DFT results

Task: estimate the WC result for beta-dimagnesium silicide (+2.4% axial strain along [001] at fixed cross-section) (remark: without LO-TO splitting).
Answer: top zone-centre optical mode 267 cm-1
Experiment gives unstrained Mg2Si (Fm-3m) a highest zone-centre phonon of 266.9 cm⁻¹ (300 K, infrared-active TO mode).

Task: estimate the r2SCAN+rVV10 result for tetragonal Y-Zr-Al compound Y<sub>4</sub>ZrAl<sub>5</sub> (space group P4/mmm, no. 123).
Answer: E<sub>f</sub> -0.44 eV per atom

Task: estimate the PBEsol+DMFT result for SrRhGa (space group P4/nmm).
Answer: maximum PM-phase persistent d-shell moment 0.032 μ_B, maximum equal-time d-shell moment 1.112 μ_B and quasiparticle mass enhancement factor m*/m<sub>b</sub> 1.029

Task: estimate the HSE06 hybrid DFT result for rhombohedral nickel rhodium fluoride (NiRhF<sub>6</sub>) (space group R-3, no. 148).
Answer: largest atomic spin magnetic moment 1.789 μ_B

Task: estimate the vdW-DF-C09 result for orthorhombic Rb-Li-Bi compound Rb<sub>2</sub>LiBi (space group Cmcm, no. 63) (ε<sub>biax</sub> = +2% in the (001) plane, all other strains zero) (remark: doubtful: the k-points may have missed a band edge, or a crossing of bands).
Answer: theoretical energy gap 0.35 eV

Task: estimate the MACE-MPA-0 (machine-learned potential) result for cubic Ta-Mo-Au compound Ta<sub>2</sub>MoAu (space group Fm-3m, no. 225).
Answer: E<sub>f</sub> 0.03 eV per atom

Q: What does LAK give for orthorhombic strontium lithium silicide (Sr<sub>2</sub>LiSi) (space group Amm2, no. 38)?
A: The theoretical energy gap is 0.00 eV.

Q: What does AM05 give for Sc3NiCu2 (space group Cmmm) (+3% biaxial strain in the (001) plane, other dimensions held)?
A: The DOS near E<sub>F</sub> (about ±0.2 eV) is 0.750 states/eV per atom.

Task: estimate the MACE-MPA-0 (machine-learned potential) result for LaHgHfSb3 (space group P21/m).
Answer: lowest zone-center optical phonon frequency (negative if imaginary) 30.25 cm-1

Task: estimate the MS-PBEl result for ScKS2 (space group R-3m).
Answer: theoretical smallest direct gap 2.979 eV

Q: What does r2SCAN meta-GGA give for cubic Li-Pt-Sn compound Li<sub>2</sub>PtSn (space group F-43m, no. 216)?
A: The DOS near E<sub>F</sub> (about ±0.2 eV) is 0.317 states/eV per atom, the average Fermi velocity is 10.02 10⁵ m/s, the direction-averaged Drude plasma frequency is 7.346 eV and the direction-averaged ρλ is 9.339 10⁻¹⁶ Ω m².

Q: What does optB88-vdW give for hexagonal Cd-Ti compound CdTi (space group P-6m2, no. 187)?
A: The DOS near E<sub>F</sub> (about ±0.2 eV) is 0.801 states/eV per atom.

Q: What does r2SCAN meta-GGA give for MnRh2Al3 (space group P4/mmm) (on the lattice of MnCo2Al3)?
A: The magnetic moment is 0.31 μB per atom.

Task: estimate the r2SCAN meta-GGA result for monoclinic barium arsenide (BaAs<sub>2</sub>) (space group P2<sub>1</sub>/m, no. 11).
Answer: E<sub>f</sub> -0.95 eV per atom

Task: estimate the DFT (PBEsol) result for orthorhombic Sr<sub>3</sub>AsBi (space group Pmmn, no. 59).
Answer: incompressibility 34 GPa

Task: estimate the DFT (PBEsol) result for rhombohedral Mg<sub>2</sub>BiSbO<sub>6</sub> (space group R-3, no. 148) (remark: without LO-TO splitting).
Answer: top zone-centre optical mode 679 cm-1

Task: estimate the SCAN result for hexagonal Y-Pd-In-Al compound Y<sub>3</sub>PdIn<sub>2</sub>Al<sub>3</sub> (space group P-62m, no. 189).
Answer: V/N 21.6 Å3/atom

Q: What does N12 give for La2PdCuAl4 (space group Amm2)?
A: The V/N is 20.5 Å3/atom.

Q: What does r2SCAN meta-GGA give for tetragonal Nb-Mn-Ru compound NbMnRu<sub>2</sub> (space group P4/mmm, no. 123)?
A: The magnetic moment is 1.00 μB per atom.

Task: estimate the r2SCAN+rVV10 result for Ti2AgH2 (space group I4/mmm).
Answer: E<sub>f</sub> -0.28 eV per atom

Task: estimate the r2SCAN meta-GGA result for Sn4STe3 (space group R-3m) (+1% uniaxial strain along [11-20]).
Answer: strain energy per atom 0.430 meV/atom and uniaxial stress σ (positive in tension) 0.473 GPa

Task: estimate the DFT (PBEsol) result for rhombohedral potassium indium chloride (KInCl<sub>3</sub>) (space group R3, no. 146) (-0.5% (0001) biaxial strain).
Answer: V/N 30.8 Å3/atom

Task: estimate the HISS result for hexagonal ZrTiNSe (space group P-6m2, no. 187).
Answer: DOS near E<sub>F</sub> (about ±0.2 eV) 0.327 states/eV per atom

Task: estimate the DFT (PBEsol) result for rhombohedral Si<sub>5</sub>CGe<sub>4</sub> (space group R3m, no. 160).
Answer: E<sub>f</sub> 0.23 eV per atom